crystal, space group, case, theory, result, observed
RbYBiH, R3m, on the lattice of RbInBiH, TASK, theoretical lowest direct bandgap 2.696 eV, -
monoclinic GeBiSbTe4, P2_1/m, -, HSE06, theoretical lowest direct bandgap 0.862 eV, "GeBiSbTe4 (trigonal, R-3m): band gap 0.2 eV"
orthorhombic C2H4O2, Pna2_1, -, DD-RSH-CAM, theoretical lowest direct bandgap 10.70 eV, -
33R-SiC, R3m, +2.4% biaxial strain in the (10-10) plane, HSE06, theoretical lowest direct bandgap 4.075 eV, "unstrained SiC (cubic, F-43m): smallest direct gap 6.0 eV (300 K)"
monoclinic C2H8N4O3, P2_1/c, under 1.5 GPa, HSE06+D3(BJ), theoretical lowest direct bandgap 7.016 eV, -
rhombohedral CsCuF6, R-3, "+1.5% biaxial strain in (10-10), no Poisson relaxation", DD-RSH-CAM, theoretical lowest direct bandgap 6.286 eV, -
kyanite (Al2SiO5), P-1, -3.6% biaxial strain in the (100) plane, MVS, theoretical lowest direct bandgap 7.555 eV, "unstrained Al2SiO5 (kyanite, P-1): band gap 9.4 eV (300 K, normal-incidence specular reflectance)"
triclinic C18H12N4, P-1, -, vdW-DF2, theoretical lowest direct bandgap 1.618 eV, -
C22H14N2, P21/c, at 1.5 GPa, HSE06+D3(BJ), theoretical lowest direct bandgap 2.765 eV, -
rhombohedral Sc2CI2, R-3m, initialized in the R-3m phase, SCAN+rVV10, theoretical lowest direct bandgap 1.359 eV, -
BiNS2F6, Cmmm, +0.75% shear strain between [100] and [010], revPBE0, theoretical lowest direct bandgap 3.692 eV, -
monoclinic C8H18N2O4, C2/m, -, evGW0@r2SCAN, theoretical lowest direct bandgap 8.633 eV, -
tetragonal Mg2CuAlTe4, I-42m, -, WC, theoretical lowest direct bandgap 1.408 eV, -
orthorhombic Al2PAs, Pmn2_1, uniaxially strained by -2.4% along [010], GW (G0W0 from HSE06), theoretical lowest direct bandgap 2.324 eV, -
rhombohedral Mg2Cu3SbO6, R-3c, "-2.4% biaxial strain in (10-10), no Poisson relaxation", N12-SX, theoretical lowest direct bandgap 2.774 eV, -
Ge2Bi2Te5, Cm, -, evGW0@r2SCAN, theoretical lowest direct bandgap 0.612 eV, -
triclinic C9H5N, P-1, "+3% biaxial strain in (010), no Poisson relaxation", r2SCAN+rVV10, theoretical lowest direct bandgap 3.170 eV, -
cubic PbO (plumbous oxide), Fm-3m, same cell size and shape as BaO, HSE06, theoretical lowest direct bandgap 0.620 eV, "unstrained PbO (P4/nmm): smallest direct gap 2.84 eV (300 K, optical absorption)"
Sn4Se3SC4N4F4, Pm, -, evGW0@r2SCAN, theoretical lowest direct bandgap 4.606 eV, -
orthorhombic Pb2CdS3, Amm2, -, PBEsol, theoretical lowest direct bandgap 0.591 eV, -
monoclinic Li2BaGeS3Se, Cm, -, B1WC, theoretical lowest direct bandgap 3.003 eV, -
tetragonal Pb4SnSe3Te2, I4mm, -, TASK, theoretical lowest direct bandgap 1.087 eV, -
tetragonal KCuBi2O2Se2, P-4m2, same cell size and shape as AgCuBi2O2Se2, r2SCAN, theoretical lowest direct bandgap 1.347 eV, -
triclinic C6H12O6Re2S2, P-1, under 4 GPa, HSE06, theoretical lowest direct bandgap 3.097 eV; reciprocal of the direction-averaged inverse hole effective mass 3.046 m_0, -
cubic Rb2AgLaCl6, Fm-3m, -1.5% equibiaxial strain in (110), HSE06@PBE, theoretical lowest direct bandgap 5.505 eV, -
tetragonal Ca2B2SiO7, P-42_1m, -, PBE0, theoretical lowest direct bandgap 8.574 eV, -
orthorhombic Ca2SnO4 (dicalcium stannate), Pbam, +3% equibiaxial strain in (001), HSE06, theoretical lowest direct bandgap 4.406 eV; ΔE vs. the undeformed cell 18.22 meV/atom; mean in-plane stress σ_∥ (positive = tensile) 7.364 GPa, unstrained Ca2SnO4 (Pbam): band gap 5.05 eV
In4Ga2P5As, P3m1, +4.5% uniaxial strain along [1-100], HSE06, theoretical lowest direct bandgap 0.640 eV; ΔE vs. the undeformed cell 15.30 meV/atom; axial stress under uniaxial loading (tensile positive) 5.052 GPa, -
tetragonal Zn2OSe, P4/nmm, -, HSE06, theoretical lowest direct bandgap 1.805 eV, -
triclinic C7H7ClO4, P-1, "+4.5% biaxial strain in (010), no Poisson relaxation", HSE06+D3, theoretical lowest direct bandgap 3.985 eV, -
orthorhombic Sc2O3 (scandium sesquioxide), Pbca, +2.4% equibiaxial strain in (100), r2SCAN+D3(BJ), theoretical lowest direct bandgap 4.469 eV, "unstrained Sc2O3 (cubic, Ia-3): band gap 6.0 eV"
chalcostibite copper antimony disulphide, -, -, r2SCANh, theoretical lowest direct bandgap 1.613 eV, "smallest direct gap 1.41 eV (orthorhombic chalcostibite, powder, UV-VIS-NIR diffuse reflectance)"